Calculated properties

CrN2Ru [P3m1], keeping the RuWN2 lattice by PBE -> mean nearest-neighbour (NN) spacing 1.954 Å, ⟨dNN⟩ (Cr site, 4-fold coordination) 1.905 Å
GeMg2N4Si [P21] by PET-OMAD-S (machine-learned potential) -> formation energy from the elements -1.00 eV/atom
Cs2CuAlCl6 [P-3m1] by PBEsol (remark: without LO-TO splitting) -> highest-frequency Γ mode without LO–TO splitting 348 cm^-1
CaO6PbZr2 [Amm2] by GW (G0W0@PBE) -> computed min. direct gap 4.433 eV
alpha-magnesium antimonide by LDA -> average volume per atom 24.9 A^3/atom [experiment: volume = 26.18 Å³/atom (diffraction)]
Cu [Fm-3m] by rev-vdW-DF2 -> average volume per atom 11.5 A^3/atom [experiment: volume = 11.50 Å³/atom (diffraction)]
Pb8S7Se [P2/m], (001) in-plane biaxial strain of +0.75% by r2SCAN -> a-axis length 7.405 Å, cell parameter along the b axis 4.275 Å, c 13.97 Å, density 7.481 g/cc, mean nearest-neighbour (NN) spacing 2.997 Å, minimum distance from S to its nearest neighbors 2.985 Å
hexagonal LaBr3 [P63/m] by revPBE+D3 -> computed min. direct gap 3.096 eV [experiment: band gap = 5.9 eV]
HgS2Zn [P3m1], uniaxial [0001] strain of +1.6% by GW (G0W0@PBE) -> computed Eg 0.82 eV
Ag5In3O4 [Cm], 5 GPa by PBEsol -> longest Ag bond length in the first coordination shell 2.124 Å, volumetric change -7.691 %
B2Cr5Si [I4/mcm] by r2SCAN -> formation energy from the elements -0.21 eV/atom
ZrPI, sheet, +1% biaxial strain in its plane by PBEsol (remark: doubtful) -> CBM depth below vacuum 4.80 eV
HfSe8Sn3, atomically thin sheet, in-plane εxx = εyy = +1% by PBEsol (remark: doubtful) -> density of states N(E) averaged over approximately EF ± 0.2 eV 0.086 states/eV per atom
CrFeO3 [R3c] by rigid-ion Morse (force field) (remark: without LO-TO splitting) -> highest-frequency Γ mode without LO–TO splitting 852 cm^-1
Al3Co [P4/mmm] by MEAM (force field) -> bulk modulus K 114 GPa
GeSSe [Pc] by PBEsol -> computed Eg 1.72 eV